Simulation summary

HSE06 gives MgHfBi [P4/nmm] a ΔHf of -0.3 eV per atom. r2SCAN gives SbTeSe [C2/m] a V/N of 32 Å³ per atom. PBEsol predicts that TiTaMo4 [Cmmm] has a lowest ω_opt(Γ) (< 0 if imaginary) of 159.6 1/cm, a dimensionless electron–phonon coupling λel-ph of 0.241 and a conduction-electron mean free path at 300 K of 14.80 nm. PBEsol predicts that Ba3SrGa4Si4 [P-6m2] (-0.75% uniaxial strain parallel to [0001]) has a V/N of 25 Å³ per atom. HSE06 gives RbCsMgBrCl3 [I4mm] (+1% biaxial strain in the (001) plane) (remark: without LO-TO splitting) a highest Γ-point phonon frequency of 265 1/cm. HSE06 predicts that CaTe [P6_3/mmc] (+1% uniaxial strain parallel to [1-100]) has a theoretical direct band gap of 2.894 eV. r2SCAN predicts that Au3TaS3Te [R3m] has a V/N of 27 Å³ per atom. WC predicts that Au [Fm-3m] (+3% uniaxial strain along [001]) has a basal-plane resistivity scaling figure of merit (ρ0λ) of 8.486 10⁻¹⁶ Ω m², a bulk resistivity × MFP, c direction of 8.319 10⁻¹⁶ Ω m² and a σ (uniaxial, tension positive) of 1.548 GPa. LAK predicts that Zr2MoWGe4Si4 [C222] (remark: doubtful: it includes the strain energy of another functional's geometry) has a ΔHf of -0.1 eV per atom. WC gives Ta3ZrW2 [P4/mmm] (+3% uniaxial strain parallel to [001]) an electronic density of states near the Fermi level (within about 0.2 eV) of 0.978 states/eV per atom. HISS gives trigonal silver dicyanamide (AgC2N3) a theoretical energy gap of 5.1 eV. PBEsol predicts that epsilon-Co3N has a unit cell dimension a of 4.465 Å, a cell parameter along the c axis of 4.273 Å, a ρ of 8.587 g/cm^3, a mean nearest-neighbour distance of 1.847 Å, a minimum first-shell coordination distance d_min of N of 1.847 Å and a maximum first-shell bond length around nitrogen of 1.847 Å. In experiments on Co3N (hexagonal close-packed), the density is 7.92 g/cm³. PET-OMAD-S (machine-learned potential) gives RuB [P-6m2] a ΔHf of -0.4 eV per atom. LDA predicts that KAgC2 [P4/mmm] (-2.25% (110) biaxial strain, out-of-plane dimension fixed) has an energy relative to the unstrained structure of 16.15 meV atom⁻¹ and a half-trace of the in-plane stress tensor (compression negative) of -5.428 GPa. WC gives LaCoNiB2 [I-4m2] an electronic density of states near the Fermi level (within about 0.2 eV) of 0.452 states/eV per atom. r2SCAN+SOC gives HfPtPdCu [I-4m2] (+1.6% biaxial strain in the (001) plane) an electronic density of states near the Fermi level (within about 0.2 eV) of 0.361 states/eV per atom, a mean carrier speed at the Fermi energy of 5.650 10⁵ m/s and a half-trace of the in-plane stress tensor (compression negative) of 3.521 GPa. MGGAC gives RaGaO6I [P312] a theoretical energy gap of 3.6 eV. r2SCAN predicts that BePbGe2P4 [I-4] has an electronic density of states near the Fermi level (within about 0.2 eV) of 0.455 states/eV per atom. SevenNet-l3i5 (machine-learned potential) predicts that CsK2OCl [P4/mbm] has a ΔHf of -1.4 eV per atom. SevenNet-l3i5+D3(BJ) (machine-learned potential) predicts that K2FeGeTe4 [I-42m] has a bulk modulus B of 21 GPa. PBEsol predicts that Ag3AuAl4 [I4mm] has an electronic density of states near the Fermi level (within about 0.4 eV) of 0.254 states/eV per atom and a highest Γ-point phonon frequency of the simulation cell of 311.2 1/cm. HISS+SOC predicts that Hf2SnS5Te [P1] has a theoretical energy gap of 1.1 eV. PBEsol+U predicts that 3R-LaCuO2 has a V/N of 18 Å³ per atom. In the lab, it shows a volume of 18.10 Å³/atom (diffraction). PET-OMat-S (machine-learned potential) gives TiCoNiAl [Pmmm] a bulk modulus B of 155 GPa.